DFT results

Crystal & Space group & System & Method & Result & measured \\
\hline
Ba$_{4}$SbTe$_{2}$Cl & I4/mmm & - & HSE12s+SOC & theoretical direct gap E$_{g}$,dir 1.003 eV & - \\
MgSiN$_{2}$ & Cm & - & r2SCAN0 & theoretical direct gap E$_{g}$,dir 4.910 eV & MgSiN2 (Pna21): smallest direct gap = 6.35 eV (film, optical transmittance) \\
In3GaSb4 & I-42m & - & HSE06 & theoretical direct gap E$_{g}$,dir 0.302 eV & - \\
Sc4In3N7 & R3m & -1.5% uniaxial strain along [0001] & HSE06 & theoretical direct gap E$_{g}$,dir 2.545 eV & - \\
LuVN$_{2}$ & P6$_{3}$/mmc & with the lattice vectors of LuNbN$_{2}$ & HISS & theoretical direct gap E$_{g}$,dir 0.612 eV & - \\
CsRbV2N4 & F-43m & +2% uniaxial strain along [110], other dimensions held & HSE06 & theoretical direct gap E$_{g}$,dir 1.253 eV; total energy per atom referenced to zero strain 4.138 meV/atom; uniaxial stress σ (positive in tension) 3.751 GPa & - \\
Ga$_{3}$Al$_{2}$As$_{5}$ & I$\bar{4}$m2 & - & r2SCAN & theoretical direct gap E$_{g}$,dir 1.439 eV & Al0.40Ga0.60As (alloy, F-43m): band gap = 1.92 eV (film, 296 K, band-edge photoluminescence peak energy, composition by AES) \\
RbAcTe$_{2}$ & P6$_{3}$/mmc & - & r2SCAN & theoretical direct gap E$_{g}$,dir 2.622 eV & - \\
CsIrS2 & P63/mmc & - & HSE06 & theoretical direct gap E$_{g}$,dir 2.388 eV & - \\
Ba$_{4}$Y$_{3}$LuO$_{10}$ & Cm & -3% isotropic strain within the (010) plane & r2SCAN & theoretical direct gap E$_{g}$,dir 2.925 eV & - \\
ZrSi$_{2}$C$_{3}$ & P3m1 & - & HISS & theoretical direct gap E$_{g}$,dir 1.704 eV & - \\
Sr$_{4}$O$_{3}$F$_{2}$ & C2/m & - & HSE06 & theoretical direct gap E$_{g}$,dir 4.798 eV & - \\